Computed values

CsAuBr6 (space group R-3) / LDA (remark: doubtful) / average electronic part of the relative permittivity 8.337 / isotropically averaged refractive index n(λ → ∞) 2.887
Y3Sc2InN6 (space group P3m1) / PBEsol (remark: doubtful) / average electronic part of the relative permittivity 11.16 / average lattice thermal conductivity at 300 K 8.226 W/m-K / κ_L (⊥ c, 300 K) 9.295 W/m-K / c-axis lattice thermal conductivity at 300 K 6.089 W/m-K / isotropic average of the lattice thermal conductivity tensor at 300 K in the absence of isotopic disorder 8.229 W/m-K / isotropically averaged refractive index n(λ → ∞) 3.340
TaIrSi (space group F-43m) / AK13 / average electronic part of the relative permittivity 16.57 / isotropically averaged refractive index n(λ → ∞) 4.071 / birefringence n_∥ − n_⊥ relative to the optic axis 0.000
AuSiAs (space group R3m), uniaxial strain ∥ [11-20]: -1.5% / PBEsol (remark: doubtful) / average electronic part of the relative permittivity 13.99 / isotropically averaged refractive index n(λ → ∞) 3.741
RbScTe2 (space group P6_3/mmc) / LDA (remark: doubtful) / average electronic part of the relative permittivity 8.877 / isotropically averaged refractive index n(λ → ∞) 2.979
Mg2Zn2SO3 (space group Cm) / r2SCAN / average electronic part of the relative permittivity 3.986 / isotropically averaged refractive index n(λ → ∞) 1.996
CaS3 (space group Aea2), -1.5% (001) biaxial strain / r2SCAN+D3(BJ)-ATM (remark: doubtful) / average electronic part of the relative permittivity 5.720 / isotropically averaged refractive index n(λ → ∞) 2.392
RbCaH2F (space group P4/mmm), +1.6% uniaxial strain along [100], other dimensions held / LDA / average electronic part of the relative permittivity 2.915 / isotropically averaged refractive index n(λ → ∞) 1.707
Ba5P4 (space group Cmce), +3% biaxial strain parallel to (001), zero out-of-plane strain / r2SCAN / average electronic part of the relative permittivity 7.923 / isotropically averaged refractive index n(λ → ∞) 2.815
ordered NaBeSb0.5As0.5 (space group P-6m2), SL with (m, n) = (1, 1) / r2SCAN / average electronic part of the relative permittivity 7.892 / isotropically averaged refractive index n(λ → ∞) 2.809
NaBiTe2 (space group R-3m) / r2SCAN+D3(BJ) / average electronic part of the relative permittivity 11.86 / isotropically averaged refractive index n(λ → ∞) 3.443
Sr2LaTaSe6 (space group R-3), lattice parameters set to Ba2LaTaSe6 values / r2SCAN (remark: doubtful) / average electronic part of the relative permittivity 8.504 / isotropically averaged refractive index n(λ → ∞) 2.916
BaN6 (space group Fddd) / PBEsol / average electronic part of the relative permittivity 3.067 / isotropically averaged refractive index n(λ → ∞) 1.751
ordered InBr0.75Cl0.25 (space group Cm) / r2SCAN / average electronic part of the relative permittivity 6.560 / isotropically averaged refractive index n(λ → ∞) 2.561
CuMg2AlS4 (space group I-42m) / r2SCAN / average electronic part of the relative permittivity 4.741 / isotropically averaged refractive index n(λ → ∞) 2.177 / birefringence n_∥ − n_⊥ relative to the optic axis -0.069
KZn2BO3Br2 (space group R32) / PBEsol / average electronic part of the relative permittivity 2.728 / isotropically averaged refractive index n(λ → ∞) 1.652 / birefringence n_∥ − n_⊥ relative to the optic axis 0.039
RbCd2BO3Br2 (space group R32) / r2SCAN+D3(BJ) / average electronic part of the relative permittivity 2.555 / isotropically averaged refractive index n(λ → ∞) 1.598 / birefringence n_∥ − n_⊥ relative to the optic axis 0.036
Li2YSbSe4 (space group P2/m) / r2SCAN / average electronic part of the relative permittivity 8.554 / isotropically averaged refractive index n(λ → ∞) 2.925
NaLaAuAs (space group F-43m) / PBEsol (remark: doubtful) / average electronic part of the relative permittivity 39.41 / average lattice thermal conductivity at 300 K 1.071 W/m-K / isotropic average of the lattice thermal conductivity tensor at 300 K in the absence of isotopic disorder 1.071 W/m-K / isotropically averaged refractive index n(λ → ∞) 6.278
Rb2CaMgSb2 (space group P-4m2) / SOGGA (remark: doubtful) / average electronic part of the relative permittivity 7.122 / isotropically averaged refractive index n(λ → ∞) 2.669
NaLiAg2HfS4 (space group P-42m) / r2SCAN+D3(BJ) / average electronic part of the relative permittivity 4.183 / isotropically averaged refractive index n(λ → ∞) 2.045 / birefringence n_∥ − n_⊥ relative to the optic axis -0.174
LiIrS2 (space group R-3m) / LDA (remark: doubtful) / average electronic part of the relative permittivity 11.59 / isotropically averaged refractive index n(λ → ∞) 3.405
ordered In0.5Al0.5MoO4 (space group P-3m1) / LDA / average electronic part of the relative permittivity 3.643 / isotropically averaged refractive index n(λ → ∞) 1.909 / birefringence n_∥ − n_⊥ relative to the optic axis -0.088
ordered Cs0.25K0.5Li0.25Cl (space group Cmmm) / HLE16 / average electronic part of the relative permittivity 2.090 / isotropically averaged refractive index n(λ → ∞) 1.446
LuTaO4 (space group I4_1/a) / r2SCAN / average electronic part of the relative permittivity 4.370 / isotropically averaged refractive index n(λ → ∞) 2.090 / birefringence n_∥ − n_⊥ relative to the optic axis -0.059; vs experiment: LuTaO4 (M'-type fergusonite, P2/a, P2/c): electronic permittivity = 4.18 (ceramic, 300 K, infrared reflectivity fit)
CdIn2Te2Se2 (space group C2) / r2SCAN (remark: doubtful) / average electronic part of the relative permittivity 7.453 / isotropically averaged refractive index n(λ → ∞) 2.730
NaBaAgSnS4 (space group I-4) / PBEsol / average electronic part of the relative permittivity 6.061 / isotropically averaged refractive index n(λ → ∞) 2.462
Y3ScS8 (space group P1) / r2SCAN / average electronic part of the relative permittivity 6.646 / isotropically averaged refractive index n(λ → ∞) 2.578
Rb2AuH5 (space group I4mm) / LDA / average electronic part of the relative permittivity 3.386 / isotropically averaged refractive index n(λ → ∞) 1.840
MgAl2Se2S2 (space group P2) / PBEsol / average electronic part of the relative permittivity 5.209 / isotropically averaged refractive index n(λ → ∞) 2.282
Rb2CuAuO4 (space group Amm2) / r2SCAN+D3(BJ) / average electronic part of the relative permittivity 3.506 / isotropically averaged refractive index n(λ → ∞) 1.872
Zn2SiO4 (space group I-42m) / GAM / average electronic part of the relative permittivity 3.029 / isotropically averaged refractive index n(λ → ∞) 1.740 / birefringence n_∥ − n_⊥ relative to the optic axis -0.007; vs experiment: Zn2SiO4 (β): refractive index = 1.7 (at 589 nm, mean index), size of the birefringence = 0.009 (at 589 nm)